Calculated properties

- ordered GaTe<sub>0.25</sub>Se<sub>0.25</sub>S<sub>0.5</sub> (P3m1), +1.5% (0001) biaxial strain, out-of-plane dimension fixed: r²SCAN computed smallest direct gap 0.690 eV
- 2H-SnS<sub>2</sub> (P-3m1): GW (G0W0@PBE) computed smallest direct gap 2.491 eV; vs experiment: smallest direct gap = 2.88 eV (CdI2 type (C6), direct transition, optical absorption)
- ordered AlAs<sub>0.5</sub>Sb<sub>0.5</sub> (R3m), biaxial ε<sub>∥</sub> = -0.5%, (0001) plane: HSE06@PBE computed smallest direct gap 1.109 eV
- ordered In<sub>2</sub>S<sub>2.5</sub>Se<sub>0.5</sub> (C2), +2.4% (010) biaxial strain, out-of-plane dimension fixed: r2SCAN+D4 computed smallest direct gap 0.345 eV
- ordered In<sub>0.5</sub>Ga<sub>0.5</sub>S (P6<sub>3</sub>mc), biaxial ε<sub>∥</sub> = +3%, (0001) plane: PBE0@PBE computed smallest direct gap 1.874 eV
- anatase (TiO<sub>2</sub>): GW (G0W0@PBEsol) computed smallest direct gap 4.062 eV; vs experiment: smallest direct gap = 3.5 eV (anatase)
- ordered In<sub>0.625</sub>Al<sub>0.375</sub>P<sub>0.5</sub>As<sub>0.5</sub> (Cm): HSE computed smallest direct gap 1.513 eV
- ordered Cd<sub>0.25</sub>Hg<sub>0.25</sub>Zn<sub>0.5</sub>S (P3m1): GW (G0W0@PBE) computed smallest direct gap 1.229 eV
- Cs3AuTe (#194): r2SCAN+D3(BJ) computed smallest direct gap 2.315 eV
- BaPbHf<sub>2</sub>O<sub>6</sub> (Amm2): HSE computed smallest direct gap 5.164 eV
- Cu4SnP10 (R3m): HSEsol computed smallest direct gap 1.415 eV
- ordered Hf<sub>0.5</sub>Zr<sub>0.5</sub>Se<sub>2</sub>, 2D sheet: HSE06@PBE computed smallest direct gap 1.461 eV
- ordered Mg<sub>0.5</sub>Zn<sub>0.5</sub>SiO<sub>3</sub> (Cm), +1.5% (100) biaxial strain, out-of-plane dimension fixed: PBE0@PBE computed smallest direct gap 6.230 eV
- trigonal LiNbO<sub>3</sub>, -0.5% uniaxial deformation along [1-100]: HSE06@PBE computed smallest direct gap 5.475 eV; vs experiment: unstrained LiNbO3 (R3c): smallest direct gap = 3.9 eV (single crystal, 298 K, direct transition)
- ordered Ge<sub>0.5</sub>Sn<sub>0.5</sub>O<sub>2</sub> (Cmmm): GGA-PBE computed smallest direct gap 0.628 eV
- ordered In<sub>0.5</sub>Ga<sub>0.5</sub>P<sub>0.5</sub>As<sub>0.5</sub> (P3m1): HSE computed smallest direct gap 1.142 eV
- LaYAl<sub>2</sub>O<sub>6</sub> (P-3m1): HSE06@PBE computed smallest direct gap 5.595 eV
- rutile GeO<sub>2</sub> (P4<sub>2</sub>/mnm), sheared by +6.75% between the [100] and [001] axes: GGA-PBE computed smallest direct gap 1.193 eV; vs experiment: unstrained GeO2 (rutile, P42/mnm): band gap = 4.6 eV (single crystal, spectroscopic ellipsometry)
- RbO<sub>4</sub>Cl (F-43m): GW (G0W0@PBEsol) computed smallest direct gap 8.543 eV
- In<sub>3</sub>GaAl<sub>2</sub>P<sub>6</sub> (P3m1), sheared by +3.38% between the [11-20] and [0001] axes: HSE06@PBE computed smallest direct gap 1.594 eV
- SnSiO4 (P21/c), +2.4% biaxial strain in the (001) plane: GW (G0W0@PBE) computed smallest direct gap 3.805 eV
- ordered Hf<sub>0.5</sub>Ti<sub>0.5</sub>SiC<sub>2</sub> (P3m1), biaxial ε<sub>∥</sub> = -1.5%, (0001) plane: B3LYP computed smallest direct gap 2.299 eV
- CdZnS2 (P3m1), +1% biaxial strain in the (0001) plane: WC computed smallest direct gap 1.244 eV
- Zn8S7Se (P3m1), +2% uniaxial strain along [0001]: PBE0@PBE computed smallest direct gap 3.483 eV